Calculated properties

compound, space group, system, method, result, measured
tetragonal Hf₂Ni, I4/mcm, -, r²SCAN, V/N 18 A^3/atom, volume 17.95 Å³/atom (diffraction)
zinc-blende AlP, F-43m, "(001) biaxial strain, ε = -1.5%", GGA-PBEsol, incompressibility 92 GPa, unstrained AlP (F-43m): bulk modulus 95 GPa
wurtzite ZnSe, P63mc, -, PBE0@PBE, "calculated direct gap Eg,dir 3.149 eV", "band gap 2.8 eV (wurtzite, 0 K, direct)"
tetragonal ScAlIn₂, P4/mmm, -, PET-OMAD-S (machine-learned potential), incompressibility 69 GPa, -
bcc Rb, -, -, GGA-PBE, V/N 91 A^3/atom, "volume 88.37 Å³/atom (77 K, diffraction)"
hexagonal GaN, -, "(0001) biaxial strain, ε = -0.75%", PET-MAD-S 1.6 (machine-learned potential), V/N 11 A^3/atom, unstrained GaN (P63mc): volume 11.52 Å³/atom (diffraction)
tetragonal GaBP₂, P-4m2, -, optB88-vdW, calculated energy gap 0.5 eV, -
Sn2GeSi, P-4m2, +1% uniaxial strain along [001], PET-MAD-S 1.6 (machine-learned potential), V/N 28 A^3/atom, -
vacancy-ordered double perovskite Cs₂SnCl₆, Fm-3m, pressurized to 6 GPa, HSE06@PBE, calculated energy gap 3.5 eV, "Cs2SnCl6 (Fm-3m) at ambient pressure: optical gap 4.53 eV (powder, diffuse reflectance)"
alpha-Mg, -, -, r²SCAN, DOS near EF (about ±0.2 eV) 0.386 states/eV per atom; Fermi velocity averaged over the Fermi surface 9.514 10⁵ m/s, -
6H-SiC, P6₃mc, uniaxial strain ∥ [0001]: +1.6%, GFN1-xTB (tight binding), calculated energy gap 2.2 eV, "unstrained SiC (6H, P63mc): band gap 3.05 eV"
HfSiC2, P3m1, +1.6% biaxial strain in the (0001) plane, HSE06@PBE, calculated energy gap 2.3 eV, -